Simulation summary

Within GGA-PBE, NdFe4C [Pnma] is found to have a formation energy from the elements of -0.02 eV/atom.
Within SevenNet-0 (machine-learned potential), NbMoN2 [R-3m] (remark: doubtful: it relaxed to a cell whose proportions differ from the given one's by over 8%) is found to have a formation energy from the elements of -0.52 eV/atom.
Within MACE-MPA-0 (machine-learned potential), Li2HfO3 [C2/c] is found to have a formation energy from the elements of -2.96 eV/atom. In the lab, it shows a formation enthalpy of -1774 kJ/mol (monoclinic, 298 K).
Within r²SCAN, Ca3TiCAs2 [P-6m2] (remark: not the ground state; doubtful: it includes the strain energy of another functional's geometry) is found to have a formation energy from the elements of -0.56 eV/atom.
Within GGA-PBEsol, Ca2FeNbO6 [P4/mmm] is found to have a formation energy from the elements of -2.56 eV/atom.
SnPt2S3Se3 [P3m1] was studied in GGA-PBEsol (remark: doubtful: it includes the strain energy of another functional's geometry), where its formation energy from the elements equals -0.37 eV/atom.
Within SevenNet-0 (machine-learned potential), IrNi3 [R-3m] is found to have a formation energy from the elements of 0.08 eV/atom.
Within r²SCAN, TaRh2CuAl8 [Cmmm] (remark: doubtful: it includes the strain energy of another functional's geometry) is found to have a formation energy from the elements of -0.32 eV/atom.
Within LDA, WReS4 [P-3m1] (remark: doubtful: it includes the strain energy of another functional's geometry) is found to have a formation energy from the elements of -0.75 eV/atom.
Within PW91, MgZnSi2O6 [R3] (remark: doubtful: it includes the strain energy of another functional's geometry) is found to have a formation energy from the elements of -2.51 eV/atom.
Ba2AlTaO6 [P4/mmm] was studied in TPSS, where its formation energy from the elements equals -3.05 eV/atom.
Re2RuB2 [P4/mbm] was studied in LDA (remark: doubtful: it includes the strain energy of another functional's geometry), where its formation energy from the elements equals -0.12 eV/atom.
BaSrRhO4 [I4mm] was studied in MACE-MPA-0 (machine-learned potential), where its formation energy from the elements equals -2.05 eV/atom.
Within GGA-PBE, Cd3Zn3S4Se2 [P3m1] is found to have a formation energy from the elements of -0.67 eV/atom.
NbMoS2Se2 [P3m1] was studied in LDA (remark: doubtful: it includes the strain energy of another functional's geometry), where its formation energy from the elements equals -0.97 eV/atom.
RuSi (ruthenium monosilicide) [P63/mmc] was studied in GGA-PBEsol (remark: doubtful: it includes the strain energy of another functional's geometry), where its formation energy from the elements equals -0.41 eV/atom. Experiment gives RuSi (phase not stated) a formation enthalpy of -84.5 kJ/mol (298 K).
Within rVV10, ordered Sn0.75Si0.25 [P3m1] is found to have a formation energy from the elements of 0.14 eV/atom.
Within LDA, 1T-zirconium(IV) telluride [P-3m1] is found to have a formation energy from the elements of -0.91 eV/atom. When it is measured, the formation enthalpy is -294.1 kJ/mol (powder, 298.15 K, fluorine combustion calorimetry).
Within r²SCAN+SOC, In3B2N5 [R3m] (remark: doubtful: it includes the strain energy of another functional's geometry) is found to have a formation energy from the elements of 0.12 eV/atom.
Hf3Ta3Al6C10 [P-3m1] was studied in AM05 (remark: doubtful: it includes the strain energy of another functional's geometry), where its formation energy from the elements equals -0.44 eV/atom.
BaPt2Ni2As6 [C2/c] was studied in GGA-PBE, where its formation energy from the elements equals -0.53 eV/atom.
corundum-type diindium trioxide was studied in LDA (remark: doubtful: it includes the strain energy of another functional's geometry), where its formation energy from the elements equals -1.87 eV/atom. As measured, it has a formation enthalpy of -925.92 kJ/mol, or -1.9193 eV/atom (α, 298 K).
Within rSCAN, TiNbCo4 [F-43m] (remark: doubtful: it includes the strain energy of another functional's geometry) is found to have a formation energy from the elements of -0.06 eV/atom.
Within PET-OMAD-S (machine-learned potential), ordered HgS0.5Se0.5 [Cm] is found to have a formation energy from the elements of -0.19 eV/atom.
WVS3Se [P3m1] was studied in rVV10, where its formation energy from the elements equals -0.84 eV/atom.
Within GGA-PBE, rutile tungsten(IV) oxide [P42/mnm] is found to have a formation energy from the elements of -1.90 eV/atom. In the lab, WO2 (P21/c) shows a formation enthalpy of -570 kJ/mol (298 K).
Na2WF4Cl2 [P4/mmm] was studied in GGA-PBE, where its formation energy from the elements equals -1.70 eV/atom.
NaLiTa2O6 [R3] was studied in optB88-vdW (remark: doubtful: it includes the strain energy of another functional's geometry), where its formation energy from the elements equals -3.01 eV/atom.
Within GGA-PBEsol, CuZn2AlS4 [I-42m] is found to have a formation energy from the elements of -0.83 eV/atom.
Within SevenNet-0 (machine-learned potential), Zr2NSe [R-3m] is found to have a formation energy from the elements of -1.46 eV/atom.
In2GaBi3 [Imm2] was studied in GGA-PBEsol, where its formation energy from the elements equals 0.06 eV/atom.
Nb5C6 [P63/mcm] was studied in GGA-PBEsol (remark: doubtful: it includes the strain energy of another functional's geometry), where its formation energy from the elements equals -0.13 eV/atom.